Crystal	Space group	Case	Theory	Result	observed
δ-niobium(III) nitride	-	-	r²SCAN	lattice constant a 4.411 Å; density 8.273 g/cm³; mean distance to the nearest neighbour 2.206 Å	a = 4.42 Å (rock salt), density = 8.47 g/cm³ (δ, cubic, B1 (rock-salt), calculated from X-ray lattice constants)
orthorhombic Ti3SrBa2O9	Cmmm, No. 65	at 10 GPa	GGA-PBEsol	lattice constant a 5.500 Å; lattice constant b 16.48 Å; lattice constant c 3.885 Å; density 6.130 g/cm³; mean distance to the nearest neighbour 2.097 Å; shortest distance from Ti to its first shell of neighbours 1.930 Å	-
orthorhombic ZnGePAs	I2_12_12_1, No. 24	-1% uniaxial strain along [010]	GGA-PBE	lattice constant a 5.613 Å; lattice constant b 5.587 Å; lattice constant c 11.16 Å; density 4.631 g/cm³; mean distance to the nearest neighbour 2.401 Å; shortest distance from Ge to its first shell of neighbours 2.380 Å	-
zinc-blende CdTe	F-43m	at 1 GPa	GGA-PBEsol	lattice constant a 6.444 Å; density 5.957 g/cm³; mean distance to the nearest neighbour 2.790 Å; shortest distance from Te to its first shell of neighbours 2.790 Å; longest distance from Te to its first shell of neighbours 2.790 Å; change in volume -2.233 %	CdTe (F-43m) at ambient pressure: density = 5.85 g/cm³ (300 K); CdTe (sphalerite, F-43m) at ambient pressure: a = 6.477 Å (298 K)
hexagonal ordered Hg0.5Zn0.5S	P6_3mc, No. 186	+1.5% uniaxial strain along [1-100]	r²SCAN	lattice constant a 4.013 Å; lattice constant c 26.41 Å; density 6.019 g/cm³; mean distance to the nearest neighbour 2.390 Å; shortest distance from S to its first shell of neighbours 2.314 Å; longest distance from S to its first shell of neighbours 2.545 Å	-
hexagonal WTa2Hf3N6	P-6, No. 174	+1.2% uniaxial strain along [1-100]	GGA-PBE	lattice constant a 5.319 Å; lattice constant c 5.913 Å; density 13.46 g/cm³; mean distance to the nearest neighbour 2.140 Å; shortest distance from Ta to its first shell of neighbours 2.179 Å; longest distance from Ta to its first shell of neighbours 2.203 Å	-
monoclinic Ti3Hf2B2C3	Cm, No. 8	+1% biaxial strain in the (010) plane	GGA-PBE	lattice constant a 10.22 Å; lattice constant b 4.543 Å; lattice constant c 7.252 Å; density 7.750 g/cm³; mean distance to the nearest neighbour 2.225 Å; shortest distance from C to its first shell of neighbours 2.154 Å	-
rhombohedral TlBiS2 (thallium bismuth disulfide)	R-3m, No. 166	-	r²SCAN	lattice constant a 4.120 Å; lattice constant c 22.26 Å; density 7.269 g/cm³; mean distance to the nearest neighbour 2.936 Å	a = 4.15 Å (rhombohedral)
luberoite (Pt5Se4)	-	-	r²SCAN	lattice constant a 6.614 Å; lattice constant b 4.658 Å; lattice constant c 11.21 Å; density 12.68 g/cm³; mean distance to the nearest neighbour 2.449 Å; β of the conventional cell 101.6 °	a = 6.577, b = 4.61, c = 11.122 Å (X-ray diffraction, on the paper's own axes), density = 12.98 g/cm³ (X-ray density, X-ray diffraction)
Rb3CrSi2O7	C2/c	-	PBE+U	lattice constant a 8.971 Å; lattice constant b 17.91 Å; lattice constant c 7.286 Å; β of the conventional cell 125.9 °	-
orthorhombic ordered Sn0.2Si0.3Ge0.5	Imm2, No. 44	-2% biaxial strain in the (001) plane	GGA-PBE	lattice constant a 4.042 Å; lattice constant b 20.27 Å; lattice constant c 5.910 Å; density 4.697 g/cm³; mean distance to the nearest neighbour 2.448 Å; shortest distance from Ge to its first shell of neighbours 2.392 Å	-
trigonal ordered Si0.5Ge0.25Sn0.25	P3m1, No. 156	-1.6% uniaxial strain along [11-20]	GGA-PBEsol	lattice constant a 4.059 Å; lattice constant c 6.738 Å; density 4.321 g/cm³; mean distance to the nearest neighbour 2.422 Å; shortest distance from Ge to its first shell of neighbours 2.446 Å; longest distance from Ge to its first shell of neighbours 2.643 Å	-
rhombohedral Cu3TeS3Cl	R3m, No. 160	+0.8% biaxial strain in the (0001) plane	GGA-PBE	lattice constant a 7.497 Å; lattice constant c 10.28 Å; density 4.481 g/cm³; mean distance to the nearest neighbour 2.337 Å; shortest distance from S to its first shell of neighbours 2.294 Å; longest distance from S to its first shell of neighbours 2.455 Å	unstrained Cu3TeS3Cl (R3m): a = 7.361, c = 10.401 Å (293 K, diffraction)
orthorhombic Co5La	Cccm, No. 66	-3.6% uniaxial strain along [010]	DFT-LDA	lattice constant a 4.999 Å; lattice constant b 8.131 Å; lattice constant c 7.717 Å; density 9.181 g/cm³; mean distance to the nearest neighbour 2.406 Å; shortest distance from La to its first shell of neighbours 2.640 Å	unstrained Co5La (CaCu5 type, P6/mmm): density = 7.983 g/cm³ (X-ray density)
antifluorite dipotassium monoxide	-	-1.6% uniaxial strain along [111]	GGA-PBEsol	lattice constant a 6.339 Å; density 2.457 g/cm³; mean distance to the nearest neighbour 2.710 Å; shortest distance from O to its first shell of neighbours 2.710 Å; longest distance from O to its first shell of neighbours 2.756 Å; mean transverse strain 0.598 %	unstrained K2O (cubic, Fm-3m): density = 2.35 g/cm³ (298 K); unstrained K2O (fluorite, Fm-3m): a = 6.44 Å (X-ray diffraction)
rutile (titanium(IV) oxide)	-	-2% biaxial strain in the (001) plane	GGA-PBEsol	lattice constant a 4.502 Å; lattice constant c 2.985 Å; density 4.384 g/cm³; mean distance to the nearest neighbour 1.935 Å; shortest distance from O to its first shell of neighbours 1.935 Å; longest distance from O to its first shell of neighbours 1.946 Å	unstrained TiO2 (rutile, P42/mnm): a = 4.58 Å, density = 4.24 g/cm³